PbSi<sub>5</sub>C<sub>3</sub>Ge<sub>3</sub> in #156 | r2SCAN | density of states within about 0.4 eV of the Fermi level: 0.090 states/eV per atom
TaIrSi in #62 | PBE | density of states within about 0.4 eV of the Fermi level: 0.312 states/eV per atom
Ni<sub>5</sub>Cu<sub>3</sub>In<sub>4</sub> in #156, uniaxially strained by +1% along [0001] | LDA | density of states within about 0.4 eV of the Fermi level: 0.551 states/eV per atom
GeSi3C3Sn in Pm, -0.75% uniaxial strain along [001] | TPSS | density of states within about 0.4 eV of the Fermi level: 0.077 states/eV per atom
Hf3CN2 in P21/m | SCAN | density of states within about 0.4 eV of the Fermi level: 0.244 states/eV per atom
Pd<sub>2</sub>As in #36, (001)-plane biaxial strain: -1.5% | PBE | density of states within about 0.4 eV of the Fermi level: 0.385 states/eV per atom | energy relative to the unstrained cell: 2.997 meV/atom | mean in-plane stress, positive in tension: -2.072 GPa
Co<sub>3</sub>Ag<sub>2</sub>Cu in #156 | r2SCAN | density of states within about 0.4 eV of the Fermi level: 0.626 states/eV per atom | spin polarisation near the Fermi level: -56.20 % | largest spin moment on one atom: 2.053 μB
WMoN<sub>2</sub> in #146 | PBEsol | density of states within about 0.4 eV of the Fermi level: 0.449 states/eV per atom | shear modulus (Hill average): 248.1 GPa | Young's modulus (Hill average): 616.0 GPa | elastic constant C11: 642.2 GPa | elastic constant C12: 240.8 GPa | elastic constant C13: 251.7 GPa
Sn3Si3C4Ge2 in Cm, +2% biaxial strain in the (001) plane | PBEsol | density of states within about 0.4 eV of the Fermi level: 0.124 states/eV per atom | energy relative to the unstrained cell: 7.840 meV/atom | mean in-plane stress, positive in tension: 3.900 GPa
CaMg<sub>14</sub>Nb in #187, (0001)-plane biaxial strain: -0.8% | PBEsol | density of states within about 0.4 eV of the Fermi level: 0.616 states/eV per atom | energy relative to the unstrained cell: 0.886 meV/atom | mean in-plane stress, positive in tension: -0.779 GPa
Pb<sub>2</sub>Si<sub>4</sub>C<sub>3</sub>Ge<sub>3</sub> in #156 | optB88-vdW | density of states within about 0.4 eV of the Fermi level: 0.249 states/eV per atom
ZrTiGe<sub>2</sub>Si<sub>2</sub> in #3, (001)-plane biaxial strain: +1% | r2SCAN | density of states within about 0.4 eV of the Fermi level: 0.348 states/eV per atom | energy relative to the unstrained cell: 2.403 meV/atom | mean in-plane stress, positive in tension: 2.499 GPa
NbTi2Mo3N6 in P3m1, at 5 GPa | LDA | density of states within about 0.4 eV of the Fermi level: 0.524 states/eV per atom
ZrTiV<sub>4</sub>Si<sub>12</sub> in #3 | vdW-DF-cx | density of states within about 0.4 eV of the Fermi level: 0.361 states/eV per atom
NbTi<sub>3</sub>Ge<sub>4</sub>Si<sub>4</sub> in #5 | r2SCAN | density of states within about 0.4 eV of the Fermi level: 0.291 states/eV per atom
Hf<sub>3</sub>AlC<sub>2</sub> in #194, in the unit cell of Ta<sub>3</sub>AlC<sub>2</sub> | rSCAN | density of states within about 0.4 eV of the Fermi level: 0.238 states/eV per atom
Hf<sub>3</sub>Zr<sub>3</sub>Al<sub>6</sub>C<sub>10</sub> in #164 | r2SCAN | density of states within about 0.4 eV of the Fermi level: 0.082 states/eV per atom
TaNb<sub>3</sub>O<sub>8</sub> in #12, at 5 GPa | BLYP | density of states within about 0.4 eV of the Fermi level: 0.512 states/eV per atom
NbW3S2Se6 in P3m1, +2.4% biaxial strain in the (0001) plane | vdW-DF | density of states within about 0.4 eV of the Fermi level: 0.226 states/eV per atom
CuMnSb in #119 | PBE | density of states within about 0.4 eV of the Fermi level: 0.373 states/eV per atom | largest spin moment on one atom: 3.826 μB; vs experiment: CuMnSb (F-43m): ordered moment 3.4 μB (for Mn, 10 K, time-of-flight neutron powder diffraction refinement)
PbSnCl<sub>6</sub> in #51 | r2SCAN (remark: doubtful) | density of states within about 0.4 eV of the Fermi level: 0.585 states/eV per atom
Si<sub>3</sub>P<sub>4</sub> in #220 | WC (remark: doubtful) | density of states within about 0.4 eV of the Fermi level: 0.281 states/eV per atom
B<sub>13</sub>C<sub>2</sub> in #166 | r2SCAN+rVV10 | density of states within about 0.4 eV of the Fermi level: 0.197 states/eV per atom
PdAs in #36, in the unit cell of NiAs | r2SCAN | density of states within about 0.4 eV of the Fermi level: 0.309 states/eV per atom